Simulation summary

We ran EAM (force field) on NiFe (P4mm) (-1.5% biaxial strain in the (001) plane) and found that its average volume per atom is 10.4 Å³/atom. Measurements on unstrained NiFe (P4/mmm) find a volume of 11.49 Å³/atom (diffraction).